Calculated properties

Within r2SCAN+U, TlCeIn2I6 [R3] is found to have a magnetisation of 0.024 T. Within r2SCAN, Mg2Co12B7 [Pm] is found to have a magnetisation of 0.21 T and a spin polarisation at Fermi level of -10 %. Within r2SCAN, hexagonal EuCuSb [No. 194] is found to have a magnetisation of 1.10 T and a spin polarisation at Fermi level of 95 %. When it is measured, the saturation moment per atom is 2.167 μB (hexagonal ABC-type layered, single crystal, 2 K, magnetisation). Within r2SCAN+U, monoclinic Ca3YMn4O12 [No. 6] is found to have a magnetisation of 0.72 T and a spin polarisation at Fermi level of 100 %. Within r2SCAN+U, monoclinic La3Cr4AmO12 [No. 6] is found to have a magnetisation of 0.30 T. Within r2SCAN, Sr8In2Sn [C2/m] is found to have a magnetisation of 0.050 T and a spin polarisation at Fermi level of 80 %. CsHgAl2Cl8 [R-3] was studied in r2SCAN+rVV10, where its magnetisation equals 0.034 T. Within r2SCAN+U, triclinic Sr4Ca4Mn5Fe3O24 [No. 1] is found to have a magnetisation of 0.40 T and a spin polarisation at Fermi level of 100 %.